Simulation summary

Co2GeSi [P21] was studied in PBEsol, where its volume per atom equals 11.3 Å^3/atom.
Measurements on AlN (P63mc) find a volume of 10.43 Å³/atom (diffraction). Within PBE+D3(BJ)-ATM, layered hexagonal AlN is found to have a volume per atom of 9.8 Å^3/atom.
zinc-blende GaSb [F-43m] was studied in PBE, where its volume per atom equals 30.0 Å^3/atom.
Within r2SCAN, Y3Sc2InN6 [Cm] is found to have a volume per atom of 13.3 Å^3/atom.
In3Cu5O4 [Cm] (at 5 GPa) was studied in PBE, where its volume per atom equals 15.4 Å^3/atom.
Y2O2Se [I4/mmm] (under an applied pressure of 3 GPa) was studied in PBEsol, where its volume per atom equals 16.6 Å^3/atom.
PtNiAgCu5 [Pmm2] (+0.75% axial strain in the [001] direction) was studied in PBE, where its volume per atom equals 13.0 Å^3/atom.
In the lab, unstrained CdTe (F-43m) shows a volume of 34.01 Å³/atom (diffraction). hexagonal CdTe (ε_biax = +0.5% in the (0001) plane) was studied in Stillinger-Weber (force field), where its volume per atom equals 34.2 Å^3/atom.
Within PBEsol, Ta3NbNi8 [P3m1] is found to have a volume per atom of 12.5 Å^3/atom.
CsPbBr2Cl [P4/mmm] (ε_biax = -1.6% in the (100) plane) was studied in r2SCAN, where its volume per atom equals 39.0 Å^3/atom.
PbCaHfZrO6 [F-43m] was studied in PBEsol, where its volume per atom equals 13.8 Å^3/atom.
Experiment gives V (Im-3m) a volume of 13.83 Å³/atom (diffraction). V [Im-3m] was studied in LDA, where its volume per atom equals 12.6 Å^3/atom.
zinc-blende AlP was studied in GFN1-xTB (tight binding), where its volume per atom equals 21.5 Å^3/atom.
delafossite AgTaN2 (ε_biax = +1% in the (11-20) plane) was studied in PBE, where its volume per atom equals 13.9 Å^3/atom.
CsMgMnF6 [Imma] was studied in PBE+U, where its volume per atom equals 16.1 Å^3/atom.
Experiment gives ZnTe (F-43m) a volume of 28.22 Å³/atom (diffraction). rock-salt ZnTe was studied in r2SCAN, where its volume per atom equals 23.5 Å^3/atom.
Mn5Ni3O12 [Im-3] was studied in PBE+U, where its volume per atom equals 9.7 Å^3/atom.
Hg2Cd3S4Se [R3m] was studied in WC, where its volume per atom equals 26.2 Å^3/atom.
In the lab, unstrained LuBa2Cu3O6 (P4/mmm) shows a volume of 14.55 Å³/atom (diffraction). Within PET-MAD-S 1.6 (machine-learned potential), LuBa2Cu3O6 [P4/mmm] (ε_biax = -1.6% in the (001) plane) is found to have a volume per atom of 14.3 Å^3/atom.
FeCuMn4O8 [F-43m] was studied in MACE-MPA-0 (machine-learned potential), where its volume per atom equals 11.3 Å^3/atom.
Within MACE-MPA-0 (machine-learned potential), BiIn2GaO6 [R3] is found to have a volume per atom of 13.3 Å^3/atom.
Within PBE+D3, PbGeC2 [P-4m2] (+1% axial strain in the [110] direction) is found to have a volume per atom of 15.1 Å^3/atom.
Within PBE, Al2PAs [Cm] is found to have a volume per atom of 22.2 Å^3/atom.
W6PtAl [Pm-3] (ε_biax = +1.5% in the (001) plane) was studied in PBE, where its volume per atom equals 16.2 Å^3/atom.